With r2SCAN, we obtain for TiGaSn (#1) a ΔEf of -0.28 eV atom⁻¹.
Calculations on WCu3 (P-1) with r2SCAN yield a cell volume per atom of 12.7 A^3/atom.
Calculations on spinel MgSc₂Se₄ (#227) with r2SCAN+rVV10 yield a net spin moment of 0.00 μ_B/atom.
With r2SCAN, we obtain for LaSc₃InN₅ (#8) a net spin moment of 0.00 μ_B/atom.
Calculations on CuCo₂O₄ (#74) with r2SCAN+U yield a cell volume per atom of 9.7 A^3/atom.
With r2SCAN+rVV10, we obtain for SiS3 (P-1) a D_calc of 2.04 g/cm3, a ΔE vs. competing phases of 12 meV/atom and a crystal binding energy relative to isolated atoms of 4.06 eV atom⁻¹.
With r2SCAN, we obtain for TlNiO₃ (#62) a cell volume per atom of 10.6 A^3/atom. Measurements on TlNiO3 (P21/c) find a volume of 10.66 Å³/atom (diffraction).
Calculations on VTlH (P-1) with r2SCAN yield a maximum local magnetic moment of 1.32 Bohr magnetons, a net magnetization of 0.00 T and a Fermi-level spin polarization magnitude of 0.00 %.
With r2SCAN+rVV10, we obtain for Li₂Y₂Ge₂Mo₉O₂₄ (#160) a shear modulus of elasticity of 46.6 GPa and a Young's modulus (Y) of 119 GPa.
Calculations on Cr₆Ga₃CN₂ (#193) (double counting: fixed, bands: pbesol, kelvin: 600) with PBEsol+DMFT at 600 K with a fixed double counting yield a magnetic-ion contribution to the states at the poorer edge of the DMFT gap (0 if there is no gap or a wide band sets it) of 0.00 %.
Calculations on the (001) face of Ag₃SbS₄ (#121) with r2SCAN+rVV10 yield a specific surface energy of 0.37 J/m^2.
With r2SCAN, we obtain for GaRuNbO₆ (#2) a maximum local magnetic moment of 1.00 Bohr magnetons, a net magnetization of 0.01 T and a Fermi-level spin polarization magnitude of 41 %.